When CaMgV4O10 [Amm2] is calculated with DFT (PBEsol), the atomic volume is 13 A^3/atom.

We ran r2SCAN+rVV10 on Hf3Co6B3SiGe2 [Fmm2] and found that its atomic volume is 12 A^3/atom.

When SrRhSn [P4/nmm] is calculated with r2SCAN meta-GGA, the atomic volume is 26 A^3/atom.

When Zn6S5Te [C2] is calculated with PET-OMAD-S (machine-learned potential), the atomic volume is 21 A^3/atom.

When Nb4W2Si3Ge [Amm2] is calculated with vdW-DF3-opt1, the atomic volume is 15 A^3/atom.

We ran PET-MAD-S 1.6 (machine-learned potential) on Rh2CuAl [Fm-3m] and found that its atomic volume is 13 A^3/atom.

We ran MACE-MPA-0 (machine-learned potential) on HfTaVC2 [R3m] and found that its atomic volume is 13 A^3/atom.

When LaCo2Zn5 [Immm] is calculated with r2SCAN+rVV10, the atomic volume is 16 A^3/atom.

We ran r2SCAN meta-GGA on GaBNP [P3m1] and found that its atomic volume is 12 A^3/atom.

We ran PET-OMat-S (machine-learned potential) on Hf3IrAl3Si2 [P-62m] and found that its atomic volume is 17 A^3/atom.

We ran PET-MAD-S 1.6 (machine-learned potential) on Sc4ZrN5 [Immm] and found that its atomic volume is 11 A^3/atom.

We ran r2SCAN-L on MgBeSi2As2P2 [C2] and found that its atomic volume is 20 A^3/atom.

We ran SevenNet-l3i5+D3(BJ) (machine-learned potential) on Ca2ScBiO6 [P21/c] and found that its atomic volume is 13 A^3/atom.

We ran DFT (PBEsol) on Ba3MgCd3Au4 [Cm] and found that its atomic volume is 26 A^3/atom.

When TiGaAl [I41/amd] is calculated with SG4, the atomic volume is 15 A^3/atom.

When ordered Ge0.75Si0.25 [P21/m] is calculated with MACE-MPA-0 (machine-learned potential), the atomic volume is 23 A^3/atom.

When Mn5Fe [Cmmm] is calculated with DFT (PBEsol) (remark: doubtful), the atomic volume is 11 A^3/atom.

We ran PET-OMat-S (machine-learned potential) on ScLiSe2 [P-421m] and found that its atomic volume is 21 A^3/atom.

We ran r2SCAN+D3(BJ) on In3BiSSeTe4 [Cm] and found that its atomic volume is 29 A^3/atom.

We ran DFT (PBEsol) on Rb4TeSSe4 [Cm] and found that its atomic volume is 33 A^3/atom.

We ran r2SCAN meta-GGA on Rh8InGaAl6 [I4/mmm] and found that its atomic volume is 14 A^3/atom.

We ran r2SCAN meta-GGA on ordered Sn0.6Si0.4 [Imm2] and found that its atomic volume is 29 A^3/atom.

When Pt2SSe3 [Pm] is calculated with r2SCAN+rVV10, the atomic volume is 21 A^3/atom.

When LaInO3 [P21/m] is calculated with HSE06 hybrid DFT, the atomic volume is 16 A^3/atom. In the lab, LaInO3 (Pnma) shows a volume of 13.97 Å³/atom (295 K, diffraction).